Calculated properties

monoclinic Mg2TaN3 (C2/c, No. 15), (110) slab, film 14.9 angstroms in thickness
functional: HSEsol
theoretical smallest direct gap: 2.972 eV

monoclinic ordered Sn0.75Ge0.25S0.25Se1.75 (Cm, No. 8), nanosheet, number of layers: 1
functional: HISS
theoretical smallest direct gap: 1.512 eV
hole mass (harmonic mean over directions): 0.330 m_e

monoclinic ordered Hf0.25Zr0.75S2 (P2/m, No. 10), nanosheet, number of layers: 1
functional: HSE03
theoretical smallest direct gap: 1.855 eV
hole mass (harmonic mean over directions): 0.270 m_e

orthorhombic Bi2Se2Te (Immm, No. 71), (100) slab, film 10.6 angstroms in thickness
functional: HSE12s
theoretical smallest direct gap: 0.765 eV
lab value: bulk Bi2Se2Te (alloy, R-3m): band gap 0.25 eV (ARPES at 10-80 K)